- Ba2LaNbO6 (space group C2/m): HSE06 atomic volume 16.1 Å3/atom; vs experiment: volume = 15.61 Å³/atom (300 K, diffraction)
- FePtO4 (space group P2/c): r2SCAN atomic volume 10.2 Å3/atom
- CdZn3Se4 (space group P-43m): r2SCAN atomic volume 24.2 Å3/atom
- LiDyS2 (space group P63mc): vdW-DF3-opt2 atomic volume 20.0 Å3/atom
- CsCdI3 (cesium cadmium triiodide) (space group Fmmm): HSE06 atomic volume 94.0 Å3/atom
- Li3(CN2)(N3) (space group P-1): r2SCAN atomic volume 10.9 Å3/atom
- SrHfO3 (strontium hafnate) (space group R-3c): PBE atomic volume 14.0 Å3/atom
- cubic perovskite barium metasilicate: PBE0 atomic volume 10.8 Å3/atom
- BaP2N4 (space group P-62m): r2SCAN atomic volume 13.2 Å3/atom
- Cs2MgCdH6 (space group Fm-3m): PBE0 atomic volume 15.6 Å3/atom
- Ni7Si2P10 (space group C2/m): PBE atomic volume 13.6 Å3/atom
- K2Zn3Se4 (space group C222): HSE06 atomic volume 26.1 Å3/atom
- Zr2Ir3Al (space group R-3m): r2SCAN atomic volume 16.6 Å3/atom
- TlLaO3 (space group R-3): r2SCAN atomic volume 16.0 Å3/atom
- Y6CoI10 (space group P-1): r2SCAN+U+rVV10 atomic volume 36.2 Å3/atom
- Ba2NbO3N (space group Cmcm): r2SCAN atomic volume 16.3 Å3/atom